Nb2Ta2CN3 [P4/mmm]
functional: r²SCAN
volume: 10.8 Å³/atom

ScInGa2O6 [R3], -0.5% biaxial strain in the (0001) plane
functional: LDA
volume: 10.5 Å³/atom

wurtzite InN [P63mc]
functional: r²SCAN
lowest optical phonon at the zone centre (negative if imaginary): 86.90 cm⁻¹

Bi2Hg3S2Cl8 [C2/m], -3% biaxial strain in the (001) plane
functional: r2SCAN+D3(BJ)
volume: 25.9 Å³/atom
measured: unstrained Bi2Hg3S2Cl8 (C2/m): volume = 26.40 Å³/atom (293 K, diffraction)

GaIn3Te2Se2 [P3m1], +0.5% biaxial strain in the (0001) plane
functional: PET-OMAD-S+D3(BJ) (machine-learned potential)
volume: 28.9 Å³/atom

NbNaO3 [R3m], +1.6% uniaxial strain along [0001]
functional: PBE0
calculated band gap: 4.69 eV
measured: unstrained NbNaO3 (perovskite, Pbcm): band gap = 3.3 eV

Zr10Al3Sb3 [P-62m], +2.4% biaxial strain in the (0001) plane, other dimensions held
functional: AM05
density of states within about 0.4 eV of the Fermi level: 0.666 states/eV per atom

10H-SiC [P3m1], +1% uniaxial strain along [1-100]
functional: GGA-PBE
calculated band gap: 1.94 eV
measured: unstrained SiC (6H, P63mc): band gap = 2.86 eV (300 K)

In2YN3 [P-3m1]
functional: PET-OMAD-S (machine-learned potential)
lowest optical phonon at the zone centre (negative if imaginary): 98.18 cm⁻¹

NbSrO2S [P4/mmm]
functional: GGA-PBE
volume: 16.7 Å³/atom

WTaN2 [Imm2]
functional: GGA-PBE
density: 15.32 g/cm³
mean distance to the nearest neighbour: 2.207 Å
lattice constant a: 2.924 Å
lattice constant b: 5.777 Å
lattice constant c: 5.041 Å
mean distance from the W site to its 6 nearest neighbours: 2.221 Å

CoSrGeO4 [Pnma]
functional: PBE+U
volume: 14.5 Å³/atom